Simulation summary

Formula; Symmetry; System; Functional; Result; experimental value
Ga₂SeTe₂; R-3m; -; rev-vdW-DF2; formation energy -0.22 eV/atom; -
HfNb₅N₆; P-6m2; -; MACE-MPA-0 (machine-learned potential); volume 11.0 Å³/atom; -
tetragonal CsPb₂Cl₅; -; in the unit cell of CsPb₂Br₅; PBEsol+D3; calculated band gap 3.56 eV; CsPb2Cl5 (I4/mcm): optical gap = 4.27 eV (from a direct Tauc plot, at an unstated temperature, by optical absorption, on a thin single-crystal plate)
Cd₂HgF₆; P-3m1; (0001) biaxial strain, ε = -1.5%; r2SCAN; "hole mass (harmonic mean over directions) 2.799 m_e; energy relative to the unstrained cell 2.257 meV/atom; mean in-plane stress, positive in tension -1.593 GPa"; -
Co₂ZrSi₂; I4/mmm; -; PBE; formation energy -0.80 eV/atom; -
GeSi₃; P3m1; -; LAK; calculated band gap 0.96 eV; -
MnNiS₂; R-3m; -; LDA; volume 13.1 Å³/atom; -
IrSi; P2₁3; -; r2SCAN; volume 13.3 Å³/atom; IrSi (Pnma): volume = 13.99 Å³/atom (diffraction)